DFT results

Ge4OF6 (space group R3) was studied in rev-vdW-DF2 (remark: doubtful), where its mh* (harmonic average over directions) equals 3.089 m_e.

Hg2Ge2SeS (space group Fmm2) was studied in PBEsol, where its crystallographic density Dx equals 7.643 g/cm^3, its average distance from each atom to its closest neighbor equals 2.661 Å, its lattice parameter along the a axis equals 10.83 Å and its lattice parameter b equals 14.50 Å.

CoCl₃ (space group #12) was studied in r2SCAN+rVV10, where its average volume per atom equals 19.8 Å^3/atom.

CuPt-ordered Ga₂PAs (space group #160) (P = 1 GPa) was studied in GLLB-SC, where its mh* (harmonic average over directions) equals 0.183 m_e.

Within TM, ScPb₂TaO₆ (space group #127) (-3% strain applied along the [100] axis) is found to have a calculated direct gap Eg,dir of 1.848 eV.

Within PBEsol, CrMnF₆ (space group #148) (remark: without LO-TO splitting) is found to have an ω_max(Γ) of 575 cm^-1.

Within PBEsol, Ca₄NiS₆ (space group #167) (remark: without LO-TO splitting) is found to have an ω_max(Γ) of 304 cm^-1.

Within PBEsol, ZrTa₃ (space group #225) is found to have a B0 of 173 GPa.

Within r2SCAN+D3(BJ), C₁₄H₁₆N₂O₆ (space group #2) is found to have an average volume per atom of 8.5 Å^3/atom. When it is measured, the volume is 9.51 Å³/atom (298 K, diffraction).

Rb₂BaCd₂S₄ (space group #12) was studied in PET-MAD-S 1.6 (machine-learned potential), where its average volume per atom equals 31.1 Å^3/atom.

AgSi₂AsP₂ (space group #9) was studied in r2SCAN, where its average volume per atom equals 20.2 Å^3/atom.

Ce₂HfO₆ (space group #164) (-2% strain applied along the [0001] axis) was studied in LAK (remark: doubtful), where its me* equals 4.60 m_e.

HfNiSi₃ (space group #10) (+1.6% (100) biaxial strain) was studied in PBEsol, where its density of electronic states g(E) within roughly 0.2 eV on either side of the Fermi level equals 0.205 states/eV per atom, its E_strain equals 7.547 meV per atom and its mean in-plane stress (negative in compression) equals 5.078 GPa.

As₂O₃ (space group #160) was studied in SCAN+rVV10, where its average volume per atom equals 17.7 Å^3/atom. In the lab, As2O3 (P21/c) shows a volume of 16.56 Å³/atom (diffraction).

Within PBEsol, AgCo₂SbTe₄ (space group #121) is found to have an average volume per atom of 27.0 Å^3/atom.

Within SevenNet-0 (machine-learned potential), Fe₂Cu₃Ge (space group #194) is found to have an average volume per atom of 12.5 Å^3/atom.

Within LAK, WPt₇ (space group #139) is found to have an average volume per atom of 16.0 Å^3/atom.

MgGa2O4 (space group Cmce) was studied in MACE-MPA-0 (machine-learned potential), where its B0 equals 118 GPa. When MgGa2O4 (spinel, Fd-3m) is measured, the bulk modulus is 192 GPa (derived from measured elastic constants).

InSbS₃Se (space group #1) was studied in LDA, where its me* equals 0.34 m_e.

NaLiHfF₆ (space group #149) was studied in PBEsol, where its formation energy per atom equals -3.44 eV atom⁻¹.

CuNi₄Al₅ (space group #156) (P = 2 GPa) was studied in r2SCAN, where its density of electronic states g(E) within roughly 0.2 eV on either side of the Fermi level equals 0.488 states/eV per atom.

CsCl-type RuAl (+1.6% (110) biaxial strain) was studied in r2SCAN, where its crystallographic density Dx equals 7.851 g/cm^3, its average distance from each atom to its closest neighbor equals 2.578 Å, its shortest center-to-vertex distance in the Ru coordination polyhedron equals 2.578 Å, its maximum distance from Ru to its first-shell neighbors equals 2.624 Å and its ε⊥ (normal to the (110) plane) equals -1.080 %. In experiments on unstrained RuAl (B2, Pm-3m), the density is 7.95 g/cm³.

Sr₂Zn₄Ga₃Sn (space group #115) was studied in PBEsol, where its average volume per atom equals 20.8 Å^3/atom.

Within r2SCAN, HgCu₅ (space group #38) is found to have a calculated band-gap energy of 0.00 eV.